First-principles data

Rb$_{2}$CuAuO$_{4}$ (Amm2) / HSE06 / calculated smallest direct gap: 2.873 eV
L12 VIr$_{3}$ / r²SCAN / lowest optical phonon at the zone centre (negative if imaginary): 120.0 cm⁻¹
Zn$_{5}$Se$_{2}$S$_{2}$Te (Imm2) / r²SCAN / hole mass (harmonic mean over directions): 0.365 m_e / shear modulus (Hill average): 30.99 GPa / Young's modulus (Hill average): 80.37 GPa / highest zone-centre vibration of the computed cell: 319.2 cm⁻¹ / energy of mixing from Zn5Se4Te and Zn5S4Te in the Imm2 structure: 4.201 meV/atom / Poisson's ratio (Hill average): 0.297
magnesium metagermanate (P2$_{1}$/m), biaxially strained by +3.6% in the (001) plane / HSE06+D3 / lattice constant a: 5.719 Å / lattice constant b: 3.081 Å / lattice constant c: 7.284 Å / density: 3.821 g/cm³ / mean distance to the nearest neighbour: 1.806 Å / shortest distance from O to its first shell of neighbours: 1.731 Å [measured: unstrained MgGeO3 (ilmenite, R-3): density = 4.97 g/cm³]
KRhF$_{6}$ (R$\bar{3}$) / PBEsol+DMFT / calculated band gap: 0.6 eV
ZrMo$_{2}$Se$_{8}$ (C2/m) / r2SCAN+D3(BJ) / density of states within about 0.4 eV of the Fermi level: 0.504 states/eV per atom
LaIr$_{3}$Ni$_{2}$ (P6/mmm) / r²SCAN / volume: 16 Å³/atom
HgMoF$_{6}$ (R$\bar{3}$m) / HISS / calculated band gap: 1.5 eV
Ti$_{2}$Co (I4/mmm) / PBEsol / magnetic moment: 0.1 μB/atom
β-plumbic oxide (P4$_{2}$/mnm), biaxially strained by +1.5% in the (110) plane, cell otherwise fixed / LDA / energy relative to the unstrained cell: 7.479 meV/atom / mean in-plane stress, positive in tension: 5.779 GPa
BaZnSi (P6$_{3}$/mmc) / r²SCAN / lattice constant a: 4.353 Å / lattice constant c: 9.836 Å / density: 4.750 g/cm³ / mean distance to the nearest neighbour: 2.847 Å [measured: a = 4.387, c = 9.683 Å (diffraction)]
Ti$_{8}$Mo$_{2}$CoNi (I4/mmm) / EAM (force field) / volume: 16 Å³/atom